DFT results

According to SevenNet-0 (machine-learned potential), Hf1 Pt5 [F-43m, #216] has a lowest zone-center optical phonon frequency (negative if imaginary) of -69.64 cm-1.
At the WC level, HfZr2TiO8 [P-42m] (remark: doubtful: it includes the strain energy of another functional's geometry) shows a formation energy from the elements of -3.42 eV per atom.
According to PBE, Cd1 Cs6 Ni1 O2 [P-6m2, #187] ((10-10) in-plane biaxial strain of -1.5%) has a cell length c of 7.184 Å, a ρ of 3.802 g/cm3, a mean NN distance of 3.102 Å, a shortest Cs–neighbor distance in the first coordination shell of 2.826 Å, a d_max from Cs to its first coordination shell of 2.861 Å and a strain perpendicular to the (10-10) plane of 1.032 %.
According to WC, α-ZrSi [Pnma, #62] has a DOS within ~0.2 eV of EF of 0.255 states/eV per atom.
When GaSb (F-43m) is measured, the Knoop hardness is 4.48 GPa (sphalerite, varies by 0.27 GPa with indenter orientation), the longitudinal speed of sound is 4.26 km/s (298 K), the transverse speed of sound is 2.52 km/s and the Debye temperature is 270 K (ZnS type). According to PBE, zincblende GaSb has a HV (empirical estimate) of 4.332 GPa, a longitudinal acoustic velocity (polycrystalline average) of 3.956 km/s, a transverse elastic wave velocity in the polycrystal of 2.329 km/s and a Debye temperature from elastic constants of 247.1 K.
According to MACE-MPA-0 (machine-learned potential), Hf1 Si4 Ti1 Zr2 [Pm, #6] ((100) in-plane biaxial strain of +1.6%) has a V/N of 17.2 Å^3/atom.
At the PET-OMat-S (machine-learned potential) level, Hf2ZrTiN4 [P2/m] (+2% biaxial strain in the (001) plane) shows an elastic strain energy of 11.29 meV atom⁻¹ and an avg. in-plane stress (+ = tension) of 7.935 GPa.
At the PBE level, BAlSb2 [R3m] shows a DOS within ~0.2 eV of EF of 0.046 states/eV per atom.
According to PET-MAD-S 1.6 (machine-learned potential), C1 N1 Nb1 Ti1 [Cm, #8] has a bulk modulus B0 of 253 GPa.
At the PET-MAD-S 1.6 (machine-learned potential) level, Ge2SiC [Pmm2] (remark: doubtful: it relaxed to a cell whose proportions differ from the given one's by over 8%) shows a formation energy from the elements of 0.39 eV per atom.
According to LDA, Ba4 O8 Sn1 Ti1 [C2/m, #12] (remark: doubtful) has a directionally averaged hole effective mass (harmonic mean) of 1.532 mₑ.
At the r²SCAN level, Ag1 La1 O6 Ti2 [P4/mmm, #123] (biaxially strained by +3.6% in the (001) plane, cell otherwise fixed) shows a calculated minimum direct band gap of 2.394 eV.
As measured, Hg1 Te1 (F-43m) at ambient pressure has a volume of 33.85 Å³/atom (diffraction). At the rev-vdW-DF2 level, Hg1 Te1 [P3_221, #154] (P = 0.5 GPa) shows a V/N of 31.6 Å^3/atom.
At the LDA level, B2 NiAl [Pm-3m, #221] ((111) in-plane biaxial strain of +0.8%) shows a DOS within ~0.2 eV of EF of 0.399 states/eV per atom, an average vF of 7.573 10⁵ m/s, an elastic strain energy of 1.711 meV atom⁻¹ and an avg. in-plane stress (+ = tension) of 3.169 GPa.
At the PBEsol level, ordered Sn0.5Ge2.5N4 [Pm, #6] ((001) in-plane biaxial strain of +2.4%) shows a d_max from N to its first coordination shell of 2.032 Å and a strain perpendicular to the (001) plane of -1.949 %.
At the PBE level, o-HfO2 [Pca2_1, #29] ((001) in-plane biaxial strain of -1%) (remark: doubtful) shows an elastic strain energy of 3.467 meV atom⁻¹.